Simulation summary

Ag1 C2 Cs1 [P4<sub>2</sub>/mmc, #131], neutral O<sub>i</sub> center, 32-atom cell | DD-r2SCANH | theoretical largest energy gap near the Fermi level 4.641 eV | theoretical energy gap between occupied and unoccupied states 4.641 eV
In3PAs2 [Pm], Ge substituting for P (site 1 of 2), 1 in 4 | HSE06 hybrid DFT | theoretical largest energy gap near the Fermi level 0.212 eV | theoretical energy gap between occupied and unoccupied states 0.000 eV [measured: undoped In3PAs2 (alloy, F-43m): band gap = 0.7 eV (0 K, transmission edge and photoluminescence)]
Mg5ZnO6 [R3] | DSH | theoretical largest energy gap near the Fermi level 6.543 eV | theoretical energy gap between occupied and unoccupied states 6.543 eV
Hf3 S2 Se8 Zr2, 2D sheet | revTPSS | theoretical largest energy gap near the Fermi level 0.746 eV | theoretical energy gap between occupied and unoccupied states 0.746 eV